When the Ti₁₁H₄(0001) surface (R3̄m, #166) is calculated with DFT-r2SCAN, the surface energy is 0.98 J/m2.
When Nb₇Cu₃Pb₄ (Immm, #71) is calculated with r2SCAN+U, the cell volume per atom is 20.6 Å³/atom.
We ran DFT-r2SCAN on LaNiGa₇ (Cmcm, #63) and found that its cell volume per atom is 18.1 Å³/atom.
When SrZrTiO₅ (C2/c, #15) is calculated with DFT-HSE06, the theoretical minimum direct energy gap is 5.39 eV and the theoretical E_g (with SOC) is 5.32 eV.
When Sm3Si2B12 (Cmmm) is calculated with DFT-r2SCAN, the G-modulus is 100 GPa and the Young's modulus is 249 GPa.
We ran DFT-r2SCAN on Sr₃(BO₃)P (P6₃/mmc, #194) and found that its cell volume per atom is 19.1 Å³/atom. As measured, it has a volume of 19.02 Å³/atom (diffraction).
We ran DFT-r2SCAN on the point defect V_{Al} (q = 0) in Sc₄AlN₃ (Pmmn, #59) (Al-rich) and found that its formation enthalpy is 1.84 eV.
We ran DFT-r2SCAN on CsTi₄O₈ (C2/m, #12) and found that its G-modulus is 33 GPa and its Young's modulus is 85 GPa.
When LaNi2Ru3 (P6/mmm) is calculated with DFT-r2SCAN, the average vacancy-set energy is 1.85 eV.
We ran DFT-r2SCAN on Sr₂Sc₅O₉ (C2/m, #12) and found that its cell volume per atom is 12.4 Å³/atom.
We ran r2SCANh on Y₁₆MnGa₁₅O₄₈ (P1̄, #2) and found that its theoretical VBM–CBM gap is 2.42 eV.
When Sc₂S₃ (Fddd, #70) is calculated with r2SCAN+rVV10, the theoretical minimum direct energy gap is 1.33 eV. Experiment gives Sc2S3 (Fddd) a band gap of 2.53 eV (powder, diffuse reflection spectroscopy).